DFT results

DFT (r2SCAN) run on CuNi2Te4 (Fd-3m, #227) finished: mass density = 7.28 g/cm^3, energy relative to competing phases = 7 meV/atom, cohesive energy = 3.37 eV/atom, total density of states (TDOS) at EF = 0.51 per eV per atom
r2SCAN+rVV10 run on CaAl2Si2-type BaMg2As2 finished: B0 = 51 GPa
rev-vdW-DF2 run on NaCl-type ScSb finished: volume = 25.0 A^3/atom [experiment: volume 25.05 Å³/atom (diffraction)]
r2SCAN+rVV10 run on Bi2Sn2Te2S3 (P-3m1, #164) finished: total magnetic moment per atom = 0.00 μB per atom
DFT (r2SCAN) run on MgFe(CO3)2 (R-3) finished: E_form = -1.82 eV/atom
DFT (r2SCAN) run on MnCoAl2 (I4/mmm) finished: B0 = 140 GPa
r2SCANh run on AgHg2GaSe4 (I-42m, #121) finished: total magnetic moment per atom = 0.00 μB per atom
r2SCANh run on LaBi3Ni4O12 (P1, #1) finished: calculated E_gap = 0.73 eV
DFT (r2SCAN) run on SrCaP2 (P-62m, #189) finished: E_form = -1.27 eV/atom
r2SCAN+rVV10 run on (01-12) Li3YBi2 surface (P-3m1, #164) finished: surface formation energy = 0.67 J m⁻²
DFT (r2SCAN) run on Gd2Co2Al (Immm, #71) finished: total magnetic moment per atom = 2.60 μB per atom
DFT (r2SCAN) run on Hf5Co (Cmcm) finished: shear modulus μ = 50 GPa, Young's modulus (Y) = 132 GPa
r2SCANh run on ScIn3S6 (I4_1/amd, #141) finished: volume = 23.6 A^3/atom
hybrid DFT (HSE06) run on Ag2HgSiSe4 (Pmn2_1, #31) finished: total magnetic moment per atom = 0.00 μB per atom
DFT (r2SCAN) run on Ga4Al2O9 (P-1) finished: volume = 10.1 A^3/atom
DFT (r2SCAN) run on (20-21) hexagonal TaSi2 surface finished: surface formation energy = 2.32 J m⁻²